1. La2NiGa8 in P4/mmm: r2SCAN meta-GGA electrons per atom (filled shells, Ga 4s) 1.2, band centre from the Fermi level (filled shells, Ga 4s) -5.99 eV, electrons per atom (filled shells, Ga 4p) 1.9, band centre from the Fermi level (filled shells, Ga 4p) -3.20 eV
2. AgIn5Se8 in C2: r2SCAN+rVV10 calculated least direct gap 0.57 eV; vs observed: AgIn5Se8 (P-42m): band gap 1.1 eV (polycrystal, UV-vis absorption edge)